First-principles data

At the PBE level, NaNbO3 [R3c] shows a mass density of 4.413 g/cc, a ⟨dNN⟩ of 2.003 Å, an a of 5.544 Å, a unit cell dimension c of 13.90 Å and a mean Na-site bond distance (CN = 6) of 2.499 Å. Experimentally, it has a = 5.486, c = 13.73 Å (84 K, diffraction). Experimentally, NaNbO3 (orthorhombic, Pbcm) has a density of 4.55 g/cm³. According to PBE, B2 ScRu (uniaxial [001] strain of -3.6%) has a mass density of 7.461 g/cc, a ⟨dNN⟩ of 2.765 Å, a shortest Ru–X distance (X in the first shell) of 2.765 Å, a maximum distance from Ru to its first-shell neighbors of 2.765 Å and an average transverse strain of 0.995 %. As measured, unstrained ScRu (B2, Pm-3m) has a density of 7.4 g/cm³. According to PBE, YNbPtZn [Pm] has a mass density of 9.395 g/cc, a ⟨dNN⟩ of 2.699 Å, an a of 3.413 Å, a cell length b of 4.457 Å, a unit cell dimension c of 5.247 Å and a ∠(a, c) of the conventional cell of 101.6 degrees. According to PBE, TiTaWAl9 [Fmm2] has a mass density of 5.818 g/cc, a ⟨dNN⟩ of 2.696 Å, an a of 5.420 Å, a cell length b of 8.492 Å, a unit cell dimension c of 16.26 Å and a mean W-site bond distance (CN = 12) of 2.810 Å. At the PBE level, GePb2 [I-4m2] shows a mass density of 7.315 g/cc, a ⟨dNN⟩ of 2.848 Å, an a of 4.651 Å, a unit cell dimension c of 20.44 Å and a mean Pb-site bond distance (CN = 4) of 2.921 Å. According to PBEsol, rock-salt SnSe has a mass density of 6.260 g/cc, a ⟨dNN⟩ of 2.971 Å, an a of 5.942 Å and a mean Sn-site bond distance (CN = 6) of 2.971 Å. Measurements on it find a = 6.02 Å (halite, 298 K). Measurements on SnSe (Pnma) find a density of 6.179 g/cm³ (273 K). At the PBE level, TiSiO4 [P21/c] shows a mass density of 4.166 g/cc, a ⟨dNN⟩ of 1.811 Å, an a of 5.262 Å, a cell length b of 4.433 Å, a unit cell dimension c of 5.214 Å and a ∠(a, c) of the conventional cell of 113.5 degrees. According to PBEsol, CdSbSnCl [Pmmn] has a mass density of 6.188 g/cc, a ⟨dNN⟩ of 3.002 Å, an a of 3.990 Å, a cell length b of 4.282 Å, a unit cell dimension c of 12.20 Å and a mean Cl-site bond distance (CN = 4) of 3.055 Å. According to PBEsol, GeHf2N4 [Pm] has a mass density of 7.888 g/cc, a ⟨dNN⟩ of 1.943 Å, an a of 8.055 Å, a cell length b of 3.352 Å, a unit cell dimension c of 8.488 Å and a ∠(a, c) of the conventional cell of 116.8 degrees. At the PBE level, KLaSn2O6 [P4/mmm] shows a mass density of 6.118 g/cc, a ⟨dNN⟩ of 2.211 Å, an a of 4.098 Å, a unit cell dimension c of 8.267 Å and a mean Sn-site bond distance (CN = 6) of 2.071 Å. At the PBE level, YN [P63/mmc] (wurtzite starting geometry) shows a mass density of 4.952 g/cc, a ⟨dNN⟩ of 2.325 Å, an a of 4.026 Å, a unit cell dimension c of 4.916 Å and a shortest interatomic distance involving Y of 2.325 Å. As measured, YN (Fm-3m) has a density of 5.9 g/cm³. At the PBEsol level, Zn2BNbAs4 [I-4] shows a mass density of 5.472 g/cc, a ⟨dNN⟩ of 2.226 Å, an a of 5.388 Å, a unit cell dimension c of 11.17 Å and a mean Nb-site bond distance (CN = 4) of 2.469 Å. At the rev-vdW-DF2 level, ZrI4 [P-43m] ((001) plane strained biaxially by +2%) shows a mass density of 4.176 g/cc, a ⟨dNN⟩ of 2.693 Å, a shortest Zr–X distance (X in the first shell) of 2.693 Å and a maximum distance from Zr to its first-shell neighbors of 2.693 Å. Experimentally, unstrained ZrI4 (cubic, Pa-3) has a density of 4.85 g/cm³. According to PBEsol, LiAg2Al [Fm-3m] has a mass density of 6.833 g/cc, a ⟨dNN⟩ of 2.701 Å, an a of 6.238 Å and a mean Al-site bond distance (CN = 8) of 2.701 Å. When it is measured, a = 6.316 Å (diffraction). According to PBE, PbSiC2 [P3m1] has a mass density of 7.472 g/cc, a ⟨dNN⟩ of 2.015 Å, an a of 3.420 Å, a unit cell dimension c of 11.38 Å and a mean Pb-site bond distance (CN = 4) of 2.217 Å. According to PBEsol, ZnCd3S3Se [P1] (P1 chemical order, 42% hetero-pairs) has a mass density of 4.970 g/cc, a ⟨dNN⟩ of 2.439 Å, an a of 7.815 Å, a cell length b of 7.816 Å and a unit cell dimension c of 8.190 Å. At the PBEsol level, SrAl2TiO6 [R32] shows a mass density of 4.719 g/cc, a ⟨dNN⟩ of 1.907 Å, an a of 5.192 Å, a unit cell dimension c of 12.91 Å and a mean Ti-site bond distance (CN = 3) of 1.905 Å. According to PBE, Ti3Pt3Ge2Si [C2221] has a mass density of 9.442 g/cc, a ⟨dNN⟩ of 2.558 Å, an a of 5.961 Å, a cell length b of 17.87 Å and a unit cell dimension c of 5.958 Å. According to PBEsol, Cd3Mg3S5Se [Pmm2] has a mass density of 4.705 g/cc, a ⟨dNN⟩ of 2.626 Å, an a of 3.780 Å, a cell length b of 5.341 Å, a unit cell dimension c of 11.35 Å and a mean Mg-site bond distance (CN = 6) of 2.654 Å. According to PBEsol, alpha-Sn [Fd-3m] has a mass density of 5.670 g/cc, a ⟨dNN⟩ of 2.827 Å, an a of 6.528 Å and a mean Sn-site bond distance (CN = 4) of 2.827 Å. In experiments on it, the density is 5.76 g/cm³ (gray) and a = 6.49 Å (grey, 293 K). At the PBEsol level, WMoO4 [P21/c] shows a mass density of 8.739 g/cc, a ⟨dNN⟩ of 1.963 Å, an a of 5.369 Å, a cell length b of 4.933 Å, a unit cell dimension c of 5.616 Å and a ∠(a, c) of the conventional cell of 118.6 degrees. At the PBEsol level, cubic perovskite RbMgF3 shows a mass density of 4.133 g/cc, a ⟨dNN⟩ of 2.199 Å, an a of 4.061 Å and a mean Mg-site bond distance (CN = 6) of 2.031 Å. According to rev-vdW-DF2, NbWSe2Te2 [P3m1] has a mass density of 8.049 g/cc, a ⟨dNN⟩ of 2.644 Å, an a of 3.485 Å, a unit cell dimension c of 13.53 Å and a mean Nb-site bond distance (CN = 6) of 2.694 Å. According to PBEsol, Hg2Cd4Se3Te3 [P3m1] has a mass density of 6.488 g/cc, a ⟨dNN⟩ of 2.698 Å, an a of 4.459 Å, a unit cell dimension c of 21.86 Å and a mean Cd-site bond distance (CN = 4) of 2.720 Å. According to PBE, Cu2Te [I41/amd] has a mass density of 6.756 g/cc, a ⟨dNN⟩ of 2.514 Å and a shortest interatomic distance involving Cu of 2.514 Å. In the lab, Cu2Te (hexagonal, P6/mmm) shows a density of 7.27 g/cm³. At the PBE level, PbTi2NbO6 [R32] shows a mass density of 6.810 g/cc, a ⟨dNN⟩ of 2.006 Å, an a of 5.715 Å, a unit cell dimension c of 12.72 Å and a mean Nb-site bond distance (CN = 12) of 2.657 Å. According to PBE, ScInN2 [C2/c] has a mass density of 6.332 g/cc, a ⟨dNN⟩ of 2.264 Å, an a of 11.32 Å, a cell length b of 6.516 Å, a unit cell dimension c of 5.653 Å and a ∠(a, c) of the conventional cell of 109.1 degrees. According to PBE, Tl2ZnCl4 [P21] has a mass density of 4.564 g/cc, a ⟨dNN⟩ of 2.553 Å, an a of 7.184 Å, a cell length b of 7.325 Å, a unit cell dimension c of 9.009 Å and a ∠(a, c) of the conventional cell of 109.0 degrees. According to PBE, TaSn [P-3m1] has a mass density of 10.03 g/cc, a ⟨dNN⟩ of 2.778 Å, an a of 4.437 Å, a unit cell dimension c of 5.820 Å and a mean Ta-site bond distance (CN = 4) of 2.860 Å. According to PBEsol, NiSi [P4/mmm] has a mass density of 6.495 g/cc, a ⟨dNN⟩ of 2.434 Å, an a of 2.827 Å, a unit cell dimension c of 2.776 Å and a mean Ni-site bond distance (CN = 7) of 2.434 Å. In experiments on NiSi (Pnma), the density is 5.93 g/cm³. At the r²SCAN level, Cs2O [Pnma] shows a mass density of 5.036 g/cc, a cell length b of 5.408 Å and a unit cell dimension c of 9.855 Å. As measured, Cs2O (hexagonal, R-3m) has a density of 4.65 g/cm³ (298 K). At the PBEsol level, ZrCuAl2 [P4/nmm] shows a mass density of 5.307 g/cc, a ⟨dNN⟩ of 2.705 Å, an a of 4.006 Å, a unit cell dimension c of 8.140 Å and a d_avg (Al site to first-shell neighbours) of 2.820 Å.